crystal & symmetry & case & theory & remark & result & expt. \\
\hline
cubic SnS$_{2}$ & Fd$\bar{3}$m & Mo incorporated on the Sn sublattice (MoSn), 1 in 16 & GGA-PBEsol & - & net spin moment of the cell 2 μB; largest spin moment on one atom 1.127 μB & - \\
hexagonal Zr$_{2}$TiNbN$_{4}$ & P$\bar{6}$m2 & - & BEEF-vdW & doubtful: it includes the strain energy of another functional's geometry & formation energy -1.4 eV/atom & - \\
corundum-type In2O3 & R-3c & (0001) surface, 7.3 Å film & r²SCAN & - & surface energy 1.3 J/m2 & - \\
tetragonal Ag$_{5}$Cu$_{4}$ (101) surface & I4/mmm & 11.3 Å film & HSE & - & calculated band gap 0.0 eV & - \\
Cs3GaF6 & R-3 & (11-20) surface, 10.1 Å film & HISS+SOC & doubtful: the cells may differ in a second way, such as a distortion that only some of them made, so their differences needn't come from the stated change & calculated smallest direct gap 8.087 eV & - \\
hexagonal Mg$_{7}$Sb & P$\bar{6}$m2 & Cd incorporated on the Mg sublattice (CdMg) (site 2 of 3), 1 in 42 & r²SCAN & - & density of states within about 0.4 eV of the Fermi level 0.348 states/eV per atom & - \\
tetragonal BaSc$_{2}$Pt$_{2}$ & I4/mmm & neutral Sc-on-Pt antisite (ScPt), 25-atom cell, from the pure elements & optB86b-vdW & doubtful: it includes the strain energy of another functional's geometry & formation energy 3.7 eV & - \\
SmRh & Pm-3m & - & v2-sregTM & - & density of states within about 0.4 eV of the Fermi level 2.377 states/eV per atom; spin polarisation near the Fermi level 78.14 %; largest spin moment on one atom 5.251 μB & - \\
Ba5Sr4 & I4/mmm & neutral Sr-on-Ba antisite (next to 4 Ba and 4 Sr), 27-atom cell & r²SCAN & - & mean outward shift of the defect site's first shell of neighbours -0.014 Å; largest shift of a host atom 0.032 Å & - \\
orthorhombic ZrSnSe$_{4}$ & Cmc2$_{1}$ & sheet, 2 layers & r2SCAN+D3(BJ) & - & ionization potential 5.1 eV & - \\
orthorhombic La$_{6}$Ag$_{5}$Al (010) surface & Cmmm & 8.0 Å film & GGA-PBEsol & - & work function 3.1 eV & - \\
hexagonal Mg$_{3}$Au & P6$_{3}$cm & In incorporated on the Au sublattice (InAu), 1 in 6 & LDA & doubtful: it includes the strain energy of another functional's geometry & substitution energy 1.4 eV & - \\
rhombohedral Sc$_{4}$IrPt$_{2}$Zn & R$\bar{3}$m & La incorporated on the Sc sublattice (LaSc) (8-fold site), 1 in 16 & LDA & doubtful: it includes the strain energy of another functional's geometry & substitution energy 1.3 eV & - \\
La4Sn2O & I4/mmm & (100) surface, 4.8 Å film & r²SCAN & - & surface energy 0.8 J/m2 & - \\
cubic ZrRuNiIn (110) surface & F$\bar{4}$3m & 4.5 Å film & BEEF-vdW & doubtful: it includes the strain energy of another functional's geometry & surface energy 1.4 J/m2 & - \\
hexagonal IrCo$_{5}$ & P$\bar{6}$2m & - & GGA-PBEsol & - & magnetic moment 1.3 μB/atom & - \\
triclinic Ga$_{3}$Al$_{2}$BAs$_{6}$ & P1 & Zn incorporated on the Al sublattice (ZnAl) (site 1 of 2), 1 in 4 & GGA-PBEsol & - & substitution energy 0.9 eV & - \\
Ag2HgI4 & I-42m & Cd substituting for Hg, 1 in 8 & RS-DDH & - & calculated widest gap near the Fermi level 2.840 eV; calculated gap between filled and empty levels 2.840 eV & Ag2HgI4 (I-4): band gap = 2.45 eV (nanostructure, diffuse reflectance) \\
orthorhombic Ag$_{2}$AsS$_{3}$ & Imm2 & - & PET-OMAD-S (machine-learned potential) & - & bulk modulus 57 GPa & - \\
hexagonal ordered BaZnSi$_{0.5}$Sn$_{0.5}$ & P$\bar{6}$m2 & K incorporated on the Ba sublattice (KBa), 1 in 8 & r²SCAN & - & density of states within about 0.4 eV of the Fermi level 0.282 states/eV per atom & - \\
tetragonal Nb$_{2}$VW & P4/mmm & - & HSEsol & not the ground state; doubtful & density of states within about 0.4 eV of the Fermi level 1.020 states/eV per atom & - \\
monoclinic Ag$_{3}$Sn$_{4}$ & C2/m & - & GGA-PBEsol & - & elastic Debye temperature 177.2 K & - \\
tetragonal RuNbO$_{4}$ & I4$_{1}$md & - & HISS & - & largest spin moment on one atom 0.721 μB & - \\
TaNbCo3Cu & Amm2 & W substituting for Ta, 1 in 6 & GGA-PBEsol & - & substitution energy 0.6 eV & - \\
tetragonal Ca$_{2}$AgCu$_{3}$P$_{4}$ & P$\bar{4}$m2 & - & PBEsol+D3(BJ) & - & formation energy -0.6 eV/atom & - \\
Co$_{2}$Ni$_{2}$Cu & - & (10-10) film, about 8 Å thick (on the ordered crystal's own axes), with Pt for the outermost Ni & HSE12s & - & calculated band gap 0.0 eV & - \\
monoclinic Ca$_{2}$Au$_{3}$Sn$_{2}$ & C2/m & neutral Sn-on-Au antisite (SnAu) (11-fold site), 42-atom cell & GAM & - & density of states within about 0.4 eV of the Fermi level 0.333 states/eV per atom & - \\
Fe9Pt2Ni & P4/mmm & neutral Ni vacancy, 48-atom cell, from the pure elements & TM & doubtful: it includes the strain energy of another functional's geometry & formation energy 2.2 eV & - \\
Ca2CdAs2 & Cmc21 & (100) surface, 8.6 Å film & SevenNet-l3i5 (machine-learned potential) & - & surface energy 0.8 J/m2 & - \\
monoclinic ordered AlP$_{0.4}$As$_{0.4}$Sb$_{0.2}$ (010) surface & Cm & 4.0 Å film & HSE12s & - & ionization potential 6.1 eV & - \\
cubic ZrCu$_{2}$Zn (110) surface & Fm$\bar{3}$m & 4.3 Å film & MS1 & - & calculated band gap 0.0 eV & - \\
WO3 & P4/nmm & - & r²SCAN & - & lattice constant a 5.327 Å; lattice constant c 3.951 Å & a = 5.303, c = 3.935 Å (diffraction) \\